Computed values

With r2SCAN+D3(BJ), we obtain for GaIn₇Te₃Se₅ in P3m1 a formation energy per atom of -0.55 eV/atom.
With WC, we obtain for lanthanum gallium hydride (LaGaH₆) in R-3m a density of states within about 0.2 eV of the Fermi energy of 0.083 states/eV per atom.
With r2SCAN+D3(BJ), we obtain for TiBrI₂ in Ama2 (+1% uniaxial deformation along [010]) a first-shell I bond distance (max.) of 2.792 Å and a mean ε_trans of -0.126 %.
With r2SCAN+rVV10, we obtain for copper dichloride in P2₁/c a computed VBM–CBM gap of 0.67 eV.
Calculations on Cd4Sn2STe5 in P3m1 with PBEsol yield a C33 of 78.46 GPa, a C44 of 26.19 GPa, a Poisson's ratio (Voigt–Reuss–Hill average) of 0.325, a longitudinal acoustic velocity (polycrystalline average) of 3.506 km s⁻¹, a S-wave velocity of the polycrystalline material of 1.786 km s⁻¹ and a Debye temperature from elastic wave velocities of 198.9 K.
Calculations on C5H5FIN in P21/m with rVV10 yield a mean atomic volume of 13.4 A^3/atom.
Calculations on La4InSbSe2 in P2/m with HISS yield a mean atomic volume of 31.8 A^3/atom.
Calculations on barium tin telluride (Ba₂SnTe₃) in C2/c (+0.75% equibiaxial strain in (001)) with AM05 yield a CBM effective mass of 0.31 m_0.
With N12, we obtain for VCuIn₂ intermetallic in P4/mmm a formation energy per atom of 0.11 eV/atom.
Calculations on monteponite (cadmium monoxide) (+1.5% uniaxial deformation along [001]) with PBEsol yield a computed VBM–CBM gap of 0.00 eV. In the lab, unstrained CdO (Fm-3m) shows an optical gap of 2.3 eV.
With PBEsol, we obtain for 2H-SiC in P63mc a Debye temperature from elastic wave velocities of 1135 K. Measurements on SiC (3C, F-43m) find a Debye temperature of 1200 K (quoted as acoustic-phonon Debye temperature, approximate).
Calculations on C₂H₈ClNOGe in P-1 with LDA (remark: doubtful) yield a mh* (harmonic average over directions) of 5.132 m_0.
Calculations on Sc3IrZn2 in I4/mmm (I4/mmm order with 56% unlike pairs) with MS1 (remark: doubtful: it includes the strain energy of another functional's geometry) yield an energy relative to the P4/mmm ordering of -15.20 meV per atom.
Calculations on SrGaSiH in P3m1 (+2.4% biaxial strain in the (10-10) plane) with rev-vdW-DF2 yield a mean atomic volume of 19.3 A^3/atom. In experiments on unstrained SrGaSiH (P3m1), the volume is 19.00 Å³/atom (diffraction).
Calculations on CsKMgPb intermetallic in P2₁/m with r²SCAN yield a Debye temperature from elastic wave velocities of 119.7 K.
Calculations on Ni₂LaSiN in Cmcm with PBEsol yield a mean atomic volume of 13.7 A^3/atom.
Calculations on C₅H₃ClN₂O₂ in P1 (at 8 GPa) with r2SCAN+D3(BJ) yield a first-shell N bond distance (max.) of 1.325 Å and a volumetric strain of -21.62 %.
With PBEsol, we obtain for barium vanadium oxide (BaVO₃) in Cmmm a computed VBM–CBM gap of 0.00 eV.
With PBEsol+DMFT, we obtain for titanium vanadium telluride (Ti₂VTe₄) in P-1 (+1.6% equibiaxial strain in (001)) a largest paramagnetic-state d-shell local moment at long times of 2.521 μB and a largest equal-time local magnetic moment of any d shell of 2.858 μB.
Calculations on Ca₃Mg intermetallic in Cmcm (-0.75% uniaxial deformation along [001]) with PBEsol yield a mean atomic volume of 36.3 A^3/atom.
Calculations on Hf3VCo4 in P4/mmm (+2% biaxial strain in the (001) plane) with r²SCAN yield a density of states within about 0.2 eV of the Fermi energy of 0.410 states/eV per atom, a spin polarisation in the vicinity of the Fermi level of 66.78 % and a highest spin magnetic moment among all atomic sites of 1.454 μB.
Calculations on Ta₂WFe intermetallic in P4/mmm (magnetic moments reversed on every other (100) plane) with r²SCAN yield a computed VBM–CBM gap of 0.00 eV.
Calculations on SmSeF in R-3m with PBEsol yield a mass per unit volume of 6.216 g cm⁻³, a mean nearest-neighbour distance of 2.448 Å, a lattice parameter along the a axis of 4.641 Å, a c-axis length of 21.34 Å and an average of the 4 shortest interatomic distances from the Se site of 2.876 Å.
With HSE06, we obtain for palladium platinum silicide (PdPtSi₂) in P4mm (-1% uniaxial deformation along [100]) a computed VBM–CBM gap of 0.00 eV.